Simulation summary

trigonal Al<sub>2</sub>CS (No. 156), -2.4% biaxial strain in the (11-20) plane, other dimensions held by PBEsol+D3 → electron effective mass 0.35 electron masses
Cd3P2 (Ia-3) by PET-OMat-S (machine-learned potential) → volume 24 Å³ per atom; vs experiment: Cd3P2 (Pn-3m): volume 22.25 Å³/atom (diffraction)
SiGe3 (Cmcm) by DFT (PBE) → density 4.447 g/cm³, mean distance to the nearest neighbour 2.432 Å, lattice constant a 8.041 Å, lattice constant b 11.35 Å, lattice constant c 4.025 Å, mean distance from the Si site to its 4 nearest neighbours 2.435 Å
orthorhombic SnSi<sub>2</sub>O<sub>6</sub> (No. 21) by DFT (PBE) → volume 16 Å³ per atom
tetragonal CdSnO<sub>2</sub> (No. 99), at 2 GPa by r2SCAN+rVV10 → volume 16 Å³ per atom
PbSi2N4 (P21/m) by PET-OMAD-S (machine-learned potential) → lowest optical phonon at the zone centre (negative if imaginary) 27.94 cm⁻¹
monoclinic Mg<sub>2</sub>Cd<sub>6</sub>S<sub>3</sub>Se<sub>5</sub> (No. 8), +2% biaxial strain in the (001) plane by DFT (r2SCAN) → lattice constant a 29.09 Å, lattice constant b 4.331 Å, lattice constant c 7.218 Å, density 4.613 g/cm³, mean distance to the nearest neighbour 2.569 Å, shortest distance from S to its first shell of neighbours 2.458 Å
rhombohedral SnMgSe<sub>2</sub> (No. 166) by PET-OMat-S (machine-learned potential) → volume 25 Å³ per atom
γ-In2S3 (P-3m1), -2% biaxial strain in the (0001) plane by PBE+D3(BJ) (remark: doubtful) → mean electronic relative permittivity 7.891, long-wavelength refractive index (mean over directions) 2.809; vs experiment: In2S3 (γ, P-3m1): refractive index 2.84 (300 K, Sb-doped); unstrained In2S3 (I41/amd): electronic permittivity 6.5
V3Mn3Sn2 (P-6m2), +0.8% biaxial strain in the (0001) plane by DFT (PBEsol) → lattice constant a 5.540 Å, lattice constant c 4.265 Å, density 8.132 g/cm³, mean distance to the nearest neighbour 2.533 Å, shortest distance from V to its first shell of neighbours 2.446 Å, longest distance from V to its first shell of neighbours 3.094 Å
Al2Te3 (Cc) by vdW-DF-cx → formation energy -0.4 eV per atom; vs experiment: Al2Te3 (phase not stated): formation enthalpy -76.2 kcal/mol (298 K, calorimetry)
orthorhombic MoFeCu<sub>2</sub> (No. 47) by MACE-MPA-0 (machine-learned potential) → shear modulus (Hill average) 40.24 GPa, Young's modulus (Hill average) 112.6 GPa, highest zone-centre vibration of the computed cell 244.7 cm⁻¹, Poisson's ratio (Hill average) 0.399, longitudinal speed of sound in a polycrystal 5.163 km/s, transverse speed of sound in a polycrystal 2.120 km/s